* monoclinic Ag2CO3: HSE06 calculated band-gap energy 1.9 eV [experimental value: band gap 2.5 eV (monoclinic)]
* ThOTe in P4/nmm: HSE06 calculated band-gap energy 1.4 eV [experimental value: optical gap 1.45 eV (at an unstated temperature, by optical absorption, on a single crystal)]
* Sr3MoN4 in C2/c: HSE06 calculated band-gap energy 3.0 eV
* SnSiO3 in P2/c: r2SCAN+rVV10 calculated band-gap energy 2.7 eV
* Ti5Te4 in I4/m: r²SCAN calculated band-gap energy 0.0 eV
* Ra4Hf3TiO12 in P4/mmm: HSE06 calculated band-gap energy 3.3 eV
* Ba3Lu2O5Te in P4/mmm: DD-r2SCANH with spin-orbit coupling calculated band-gap energy 3.5 eV
* Ta2Be3Zn in R-3m: r2SCAN+rVV10 calculated band-gap energy 0.0 eV